Compound & Space group & System & Method & Remark & Atomic volume [Å^3/atom] & measured \\
\hline
Zn$_{2}$SnGeO$_{6}$ & R3, rhombohedral & +1% biaxial strain in the (0001) plane & SevenNet-0 (machine-learned potential) & - & 10.9 & - \\
PbCdGeTe$_{4}$ & I$\bar{4}$, tetragonal & - & PET-MAD-S 1.6 (machine-learned potential) & - & 39.0 & - \\
PdNiGeSi & Pm & +3% biaxial strain in the (001) plane & SevenNet-0 (machine-learned potential) & doubtful: it relaxed to a cell whose proportions differ from the given one's by over 8% & 14.5 & - \\
GaAlB$_{2}$N$_{4}$ & Amm2, orthorhombic & - & SevenNet-l3i5+D3(BJ) (machine-learned potential) & - & 8.2 & - \\
Ba$_{2}$ZrTiO$_{6}$ & P4/mmm, tetragonal & +3% biaxial strain in the (100) plane & DFT (PBE) & - & 14.7 & - \\
HgZnSe2 & R3m & +1% biaxial strain in the (0001) plane & PET-OMat-S (machine-learned potential) & - & 27.4 & - \\
MgSnN$_{2}$ & P$\bar{6}$m2, hexagonal & - & DFT (PBEsol) & - & 12.9 & - \\
InGa$_{3}$Sb$_{4}$ & P$\bar{4}$m2, tetragonal & P-4m2 order & PET-OMat-S (machine-learned potential) & - & 31.6 & - \\
Ga$_{3}$Al$_{2}$As$_{5}$ & I$\bar{4}$m2, tetragonal & - & DFT (PBE) & - & 23.7 & - \\
TaMoS$_{4}$ & P$\bar{6}$m2, hexagonal & - & PBE+D3(BJ) & - & 18.0 & - \\
HgCd$_{3}$S$_{2}$Te$_{2}$ & P3m1, trigonal & - & DFT (PBEsol) & - & 29.5 & - \\
SiPb & I-4m2 & - & PW91 & - & 24.6 & - \\
CdZnSe2 & P-4m2 & - & DFT (PBEsol) & - & 25.2 & - \\
cubic SrVO$_{3}$ & - & - & DFT (PBEsol) & - & 11.1 & volume = 11.33 Å³/atom (diffraction) \\
YAg & Cmcm, orthorhombic & - & r2SCAN meta-GGA & - & 24.6 & YAg (Pm-3m): volume = 23.70 Å³/atom (diffraction) \\
1T-NbSe$_{2}$ & - & - & optB88-vdW & - & 22.5 & NbSe2 (P-6m2): volume = 22.24 Å³/atom (diffraction) \\
Si$_{3}$C$_{2}$Ge & P3m1, trigonal & - & DFT (PBEsol) & - & 13.0 & - \\
Co$_{3}$Ti$_{2}$Si$_{4}$ & P$\bar{3}$m1, trigonal & - & DFT (PBEsol) & - & 13.6 & - \\
CrB & Cmcm, orthorhombic & - & vdW-DF-C09 & - & 8.2 & volume = 8.55 Å³/atom (diffraction) \\
Ru & Fm$\bar{3}$m, cubic & - & SCAN & - & 13.4 & Ru (P63/mmc): volume = 13.55 Å³/atom (diffraction) \\
WMoS$_{3}$Se & Cm, monoclinic & -1.5% biaxial strain in the (100) plane & GFN1-xTB (tight binding) & doubtful: it relaxed to a cell whose proportions differ from the given one's by over 8% & 17.1 & - \\
CdHfO$_{3}$ & R3c, rhombohedral & - & DFT (PBEsol) & - & 12.7 & - \\
K$_{2}$TaNbO$_{6}$ & P4/mmm, tetragonal & - & PET-MAD-S 1.6 (machine-learned potential) & - & 12.8 & - \\
SnSi3Se8 & P-4 & - & PET-MAD-S 1.6 (machine-learned potential) & - & 27.6 & - \\
W$_{3}$MoS$_{2}$Se$_{6}$ & P3m1, trigonal & - & PBE+D3(BJ) & - & 19.2 & - \\
Al2PAs & R3m & at 1 GPa & DFT-LDA & - & 21.2 & - \\
Sr$_{2}$TaSnO$_{6}$ & P4/mmm, tetragonal & at 4.5 GPa & MACE-MPA-0 (machine-learned potential) & - & 13.4 & - \\
TiSiO$_{4}$ & I$\bar{4}$, tetragonal & -0.5% biaxial strain in the (110) plane & DFT (PBE) & - & 20.9 & - \\
TaWCN & R3m & - & DFT (PBEsol) & - & 10.7 & - \\
TiNb$_{2}$TaO$_{8}$ & Pm, monoclinic & +1.6% biaxial strain in the (010) plane & DFT (PBEsol) & - & 11.6 & - \\
MgZn$_{5}$O$_{6}$ & Cm, monoclinic & - & rigid-ion Morse (force field) & - & 11.7 & - \\
Cr$_{2}$Si & P$\bar{3}$m1, trigonal & - & DFT (PBE) & doubtful & 11.9 & - \\